1. CrAsS4, sheet, on the lattice of CrPS4: hybrid DFT (HSE06) net magnetic moment 0.50 μB per atom
2. triclinic copper tungstate: BLYP (remark: doubtful: the run may have ended in a false, metastable or unconverged electronic or spin state) density of states within about 0.4 eV of the Fermi level 0.441 states/eV per atom, largest spin moment on one atom 0.001 μB [expt.: ordered moment = 0.67 μB (triclinic cuproscheelite, for Cu)]